Calculated properties

Nb$_5$O$_{13}$Rb (space group Pbcm, #57) was studied in r2SCAN, where its volume equals 13.8 Å³ per atom. Ag$_2$Ba$_6$Hf$_3$Li$_4$O$_{24}$Sc$_6$Sr$_6$Te$_6$ (space group F222, #22) was studied in r2SCAN, where its volume equals 17.3 Å³ per atom. B$_2$C$_2$Nd$_2$SeTe (space group Aea2, #41) was studied in r2SCAN+rVV10, where its volume equals 17.1 Å³ per atom. AlCa$_3$S$_8$ScSi (space group Pc, #7) was studied in r2SCAN, where its volume equals 24.0 Å³ per atom. Ba$_7$Nb$_{28}$O$_{43}$ (space group P2/m, #10) was studied in r2SCAN, where its volume equals 13.1 Å³ per atom. Ag$_{14}$Te (space group P4/nmm, #129) was studied in r2SCAN+rVV10, where its volume equals 17.8 Å³ per atom. Within r2SCAN, AsSSc$_2$ (space group P4/nmm, #129) is found to have a volume of 19.1 Å³ per atom. C$_4$Hf$_2$NbTi (space group P2/m, #10) was studied in r2SCAN, where its volume equals 11.6 Å³ per atom. Within r2SCAN, KTaN2 (space group I-42d) is found to have a volume of 18.4 Å³ per atom. Within r2SCAN, orthorhombic perovskite O$_3$RuSr is found to have a volume of 12.1 Å³ per atom. When it is measured, the volume is 12.08 Å³/atom (diffraction). Hf$_2$N$_4$Th (space group Pnma, #62) was studied in r2SCAN, where its volume equals 13.2 Å³ per atom. Ag$_8$Al (space group I4/mmm, #139) was studied in r2SCAN, where its volume equals 17.0 Å³ per atom. Within r2SCAN, Al$_2$CoIr (space group Fm-3m, #225) is found to have a volume of 12.6 Å³ per atom. Rb2InI3F2 (space group P4/mmm) was studied in r2SCAN+rVV10, where its volume equals 32.3 Å³ per atom. Within r2SCAN, Na$_2$PtSe$_2$ (space group Cmc2$_1$, #36) is found to have a volume of 22.4 Å³ per atom. Within r2SCAN, BaPd$_3$Y (space group Immm, #71) is found to have a volume of 24.1 Å³ per atom.